Simulation summary

With optB88-vdW, we obtain for In2Si2O7 (C2/m) a mean atomic volume of 12.4 A^3/atom. Experimentally, it has a volume of 11.89 Å³/atom (300 K, diffraction).

With SevenNet-0+D3(BJ) (machine-learned potential), we obtain for orthorhombic SnHfO$_4$ (No. 65) a mean atomic volume of 12.5 A^3/atom.

Calculations on monoclinic Ta$_5$Sb$_2$As$_2$ (No. 12) with PET-OMAD-S (machine-learned potential) yield a mean atomic volume of 19.1 A^3/atom.

Calculations on NiMoP2 (P63/mmc) with DFT-PBEsol yield a mean atomic volume of 13.1 A^3/atom.

Calculations on hexagonal RhHfSi (No. 189) with DFT-PBE yield a mean atomic volume of 15.8 A^3/atom.

Calculations on monoclinic BeZr (No. 12) with PET-OMAD-S (machine-learned potential) yield a mean atomic volume of 15.8 A^3/atom.

Calculations on GePb3C3Sn (Pmm2) with DFT-PBEsol yield a mean atomic volume of 20.4 A^3/atom.

Calculations on CdHgMgTe3 (Imm2) with DFT-PBEsol (remark: doubtful: it relaxed to a cell whose proportions differ from the given one's by over 8%) yield a mean atomic volume of 34.1 A^3/atom.